Calculated properties

Compound	Space group	Theory	Remark	V/N [Å^3/atom]	experiment
α-molybdenum(VI) oxide	-	PBE+U	it relaxed far from the starting structure	15.2	volume 12.69 Å³/atom (diffraction)
Cd4P2I3	#61	PBE0	-	29.6	volume 28.83 Å³/atom (diffraction)
Na2ZnGe2Se6	#140	r2SCAN+rVV10	-	25.5	volume 25.62 Å³/atom (293 K, diffraction)
CsCeCdSe3	Cmcm	PBE+D3	-	32.6	volume 32.91 Å³/atom (153 K, diffraction)
KInS2	C2/c	PBEsol	-	27.7	volume 27.91 Å³/atom (diffraction)
KYbSiS4	#4	LDA	-	22.2	volume 24.10 Å³/atom (298 K, diffraction)
1T-chromium ditelluride	-	rev-vdW-DF2	-	25.3	-
NdIr2	Fd-3m	BLYP	-	19.9	volume 18.33 Å³/atom (diffraction)